Calculated properties

| Formula | Symmetry | Case | Theory | Remark | Highest Γ-point phonon frequency [cm⁻¹] | experiment |
|---|---|---|---|---|---|---|
| Mg₂C₃ | Pnnm | - | r²SCAN | without LO-TO splitting | 1753 | - |
| orthorhombic perovskite YInO₃ | - | at a pressure of 4.5 GPa | GGA-PBEsol | without LO-TO splitting | 632 | YInO3 (P63cm) at ambient pressure: highest zone-centre phonon = 611 cm⁻¹ (powder, 295 K, Raman) |
| FeSi-type PdAl | - | [110], [001] shear strain component = +2.25% | MEAM (force field) | without LO-TO splitting | 315 | - |
| MgCdPd₃Si | R3m | +1.6% axial strain along [11̄00] at fixed cross-section | GGA-PBEsol | without LO-TO splitting | 356 | - |
| Ta₃W₂Mo | P4/mmm | - | EAM (force field) | without LO-TO splitting | 203 | - |
| Y₄Al₂O | I4/mmm | - | MACE-MPA-0 (machine-learned potential) | without LO-TO splitting | 398 | - |
| ZrTiPd | P4/mmm | - | HSE | without LO-TO splitting | 294 | - |
| InGa₅Sb₆ | P3m1 | -2% biaxial strain parallel to (101̄0) | GGA-PBEsol | without LO-TO splitting | 223 | - |